Computed values

When CrHf4N5 (space group #87) ((001) in-plane biaxial strain of -1%) is calculated with DFT (PBEsol), the mean atomic volume is 11 Å³/atom.

Experiment gives NiGe (Pnma) a volume of 13.40 Å³/atom (diffraction). When orthorhombic NiGe (space group Pnma) is calculated with DFT-LDA, the mean atomic volume is 13 Å³/atom.

We ran r2SCAN meta-GGA on Cd2Ge2N3Br3 (space group R3) and found that its mean atomic volume is 18 Å³/atom.

We ran r²SCAN+rVV10 on Bi3Al2In (space group #156) and found that its mean atomic volume is 26 Å³/atom.

When ordered In0.4Ga0.6P (space group #5) is calculated with GFN1-xTB (tight binding), the mean atomic volume is 24 Å³/atom.

When Hf2PtNiGe2 (space group P-4m2) (+2% biaxial strain in the (001) plane) is calculated with PET-MAD-S 1.6 (machine-learned potential), the mean atomic volume is 18 Å³/atom.

When ordered In0.25Ga0.75Se (space group #156) (+0.75% uniaxial strain parallel to [11-20]) is calculated with PBE+D3(BJ), the mean atomic volume is 26 Å³/atom.

When ordered PbZnTe0.5Se1.5 (space group #42) is calculated with DFT-LDA, the mean atomic volume is 29 Å³/atom.

Measurements on Al2LaGe2 (P-3m1) find a volume of 22.43 Å³/atom (diffraction). We ran DFT (PBE) on Al2LaGe2 (space group #164) and found that its mean atomic volume is 23 Å³/atom.

We ran r2SCAN meta-GGA on ordered Cd0.5Hg0.5Te (space group #115) and found that its mean atomic volume is 35 Å³/atom.

Experiment gives PbCsF3 (Pm-3m) at ambient pressure a volume of 21.77 Å³/atom (diffraction). We ran PET-MAD-S 1.6+D3(BJ) (machine-learned potential) on cubic PbCsF3 (space group #221) (at a pressure of 2 GPa) and found that its mean atomic volume is 21 Å³/atom.

We ran SevenNet-l3i5 (machine-learned potential) on beta-Sn3N4 (space group P63/m) and found that its mean atomic volume is 17 Å³/atom.